Calculated properties

Crystal, Symmetry, System, Functional, Remark, Result, experiment
wolframite InNbO4, -, -, "PBEsol, Reuss's bound at 300 K, on the crystal relaxed again in that", -, B0 169 GPa, bulk modulus = 179 GPa (wolframite)
rhombohedral Ag1 As1 Se2, R-3m, -, optB86b-vdW, -, ΔEf -0.08 eV/atom, "Ag1 As1 Se2 (phase not stated): formation enthalpy = -54.4 kJ/mol (298 K, EMF)"
GdAlO3 perovskite, -, -, r²SCAN+D4, -, atomic volume 10.3 Å³/atom, "volume = 10.38 Å³/atom (295 K, diffraction)"
sillenite Bi12SiO20, -, -, "PET-MAD, Reuss's bound at 300 K, on a structure that the potential relaxed and DFT didn't", -, B0 57 GPa, "bulk modulus = 63 GPa (powder, synchrotron X-ray diffraction under pressure)"
double perovskite Cs2NaBiCl6, -, -, HSEsol, -, calculated electronic band gap 4.61 eV, optical gap = 3.42 eV (UV-vis absorption)
rhombohedral B1 Na1 O2, R-3c, -, rev-vdW-DF2, -, lattice parameter a 11.942 Å; c-axis lattice parameter 6.357 Å, "a = 11.925, c = 6.439 Å (X-ray diffraction)"
tetragonal PbWO4, -, -, HSE06+D3, D3 may have made this false, modulus of elasticity in shear (isotropic) 27.7 GPa; orientation-averaged Young's modulus 73.9 GPa; polycrystalline Poisson's ratio ν 0.333; elastic stiffness c11 116 GPa; elastic stiffness c12 70.8 GPa; elastic stiffness c13 50.6 GPa, -
ThOS, P4/nmm, -, HSE06+D3, -, calculated electronic band gap 1.88 eV, "band gap = 2.22 eV (single crystal, single-crystal optical absorption)"
1T-ZrSe2, P-3m1, lattice parameters and atomic positions from r2SCAN+rVV10, DD-RSH-CAM with spin-orbit coupling, -, calculated minimum direct energy gap 1.69 eV, smallest direct gap = 1.61 eV
tetragonal Mn3 O4, I4_1/amd, -, GGA-PBE, in its own antiferromagnetic order, magnetization M 0.00 Bohr magnetons per atom, "saturation moment per atom = 0.264 μB (body-centred tetragonal, 0 K)"
Cs2AgBiBr6 double perovskite, -, -, r²SCAN+D4, -, highest zone-center phonon frequency with LO-TO splitting 178 1/cm, -
cubic Laves phase TmPt2, -, -, rev-vdW-DF2, -, lattice parameter a 7.597 Å, a = 7.556 Å (MgCu2 type (C15))